{"compound": "L21 MnPd2In", "system": "biaxially strained by +2% in the (001) plane", "method": "LDA (VWN)", "calculated band gap [eV]": 0.00}
{"compound": "intermetallic CaTi2In4", "space_group": "No. 139", "method": "PET-OMat-S (machine-learned potential)", "volume [Å³ per atom]": 22.5}
{"compound": "CdPb4S4Se", "space_group": "No. 160", "method": "GGA-PBEsol", "volume [Å³ per atom]": 25.0}
{"compound": "scandium iron vanadium oxide (Sc2FeVO6)", "space_group": "No. 146", "system": "biaxially strained by -1.6% in the (0001) plane", "method": "HSE", "largest spin moment on one atom [μB]": 4.125, "energy relative to the unstrained cell [meV/atom]": 6.969, "mean in-plane stress, positive in tension [GPa]": -6.533}
{"compound": "LuSe5", "space_group": "Cmcm", "system": "+3% biaxial strain in the (010) plane, other dimensions held", "method": "optB88-vdW", "density of states within about 0.4 eV of the Fermi level [states/eV per atom]": 0.604}
{"compound": "Sr2CdZnO2Se2", "space_group": "No. 156", "method": "LAK", "volume [Å³ per atom]": 22.8}
{"compound": "intermetallic HfZr3Ti3Mg", "space_group": "No. 156", "method": "GGA-PBEsol", "volume [Å³ per atom]": 20.0}
{"compound": "manganese selenide (MnSe)", "space_group": "No. 164", "method": "TPSSh", "calculated band gap [eV]": 1.99, "experiment": "MnSe (NaCl type, Fm-3m): band gap = 2.5 eV"}
{"compound": "Mg2GeO4", "space_group": "No. 12", "method": "TPSS", "volume [Å³ per atom]": 10.2, "experiment": "Mg2GeO4 (Fd-3m): volume = 10.01 Å³/atom (diffraction)"}
{"compound": "C10H2CuF12O4", "space_group": "No. 2", "system": "4 GPa", "method": "r2SCAN+D3(BJ)", "magnetic moment [μB per atom]": 0.03}
{"compound": "BeHgSiSe4", "space_group": "No. 82", "method": "r²SCAN", "density [g/cm³]": 5.551, "mean distance to the nearest neighbour [Å]": 2.324, "lattice constant a [Å]": 5.674, "lattice constant c [Å]": 10.29, "mean distance from the Si site to its 4 nearest neighbours [Å]": 2.291}
{"compound": "Pt6PbAl", "space_group": "P4/mmm", "method": "r²SCAN", "bulk modulus [GPa]": 211}
{"compound": "hexagonal Gd2O2S", "space_group": "P-3m1", "method": "GGA-PBEsol", "lattice constant a [Å]": 3.820, "lattice constant c [Å]": 6.596, "density [g/cm³]": 7.541, "mean distance to the nearest neighbour [Å]": 2.403, "shortest distance from Gd to its first shell of neighbours [Å]": 2.284, "longest distance from Gd to its first shell of neighbours [Å]": 2.303, "experiment": "a = 3.851, c = 6.664 Å (diffraction), density = 7.3 g/cm³ (Tb-activated phosphor)"}
{"compound": "intermetallic Mg4In3Cd", "space_group": "No. 123", "method": "LDA (VWN)", "calculated band gap [eV]": 0.00}
{"compound": "intermetallic W2Ru5Ni", "space_group": "No. 38", "method": "MACE-MPA-0 (machine-learned potential)", "lowest optical phonon at the zone centre (negative if imaginary) [cm⁻¹]": 87.87}
{"compound": "manganese nitride (Mn2N)", "space_group": "No. 60", "system": "ferromagnetic", "method": "DFT-LDA", "density of states within about 0.4 eV of the Fermi level [states/eV per atom]": 1.078, "spin polarisation near the Fermi level [%]": 10.03, "largest spin moment on one atom [μB]": 1.568, "experiment": "Mn2N (ξ-Fe2N type, Pbcn): ordered moment = 1.4 μB (for Mn, 230 K, neutron diffraction)"}
{"compound": "2H-SrNiO3", "method": "PET-OMat-S+D3(BJ) (machine-learned potential)", "remark": "doubtful: the cell is unstable against strain in DFT", "elastic constant C11 [GPa]": 186.5, "elastic constant C12 [GPa]": 63.91, "elastic constant C13 [GPa]": 38.16, "elastic constant C33 [GPa]": 251.2, "elastic constant C44 [GPa]": -11.75}
{"compound": "ZnTaNi2", "space_group": "P4/mmm", "method": "SevenNet-l3i5 (machine-learned potential)", "shear modulus (Hill average) [GPa]": 42.19, "Young's modulus (Hill average) [GPa]": 117.6, "elastic constant C11 [GPa]": 223.8, "elastic constant C12 [GPa]": 153.2, "elastic constant C13 [GPa]": 172.3, "elastic constant C33 [GPa]": 228.6}
{"compound": "intermetallic La2Rh4FeBi3", "space_group": "No. 115", "method": "HISS", "remark": "not the ground state", "calculated band gap [eV]": 0.00}
{"compound": "tungsten gallium carbide (W2GaC)", "space_group": "No. 166", "system": "at the lattice parameters of Nb2GaC", "method": "MS2", "density of states within about 0.2 eV of the Fermi level [states/eV per atom]": 0.919, "mean Fermi velocity [10⁵ m/s]": 3.900}
{"compound": "magnesium zinc cadmium selenide (Mg4Zn3CdSe8)", "space_group": "No. 5", "method": "HSE", "density [g/cm³]": 4.242, "mean distance to the nearest neighbour [Å]": 2.508, "lattice constant a [Å]": 8.315, "lattice constant b [Å]": 11.74, "lattice constant c [Å]": 8.320, "β of the conventional cell [°]": 90.00}
{"compound": "KrF3", "space_group": "P21/c", "method": "PET-MAD-S 1.6+D3(BJ) (machine-learned potential)", "lowest optical phonon at the zone centre (negative if imaginary) [cm⁻¹]": 33.10}
{"compound": "intermetallic La4Zn2In", "space_group": "No. 166", "method": "WC", "density of states within about 0.2 eV of the Fermi level [states/eV per atom]": 1.149}
{"compound": "intermetallic Mg4IrPtAl2", "space_group": "No. 187", "method": "WC+SOC", "density of states within about 0.2 eV of the Fermi level [states/eV per atom]": 0.429}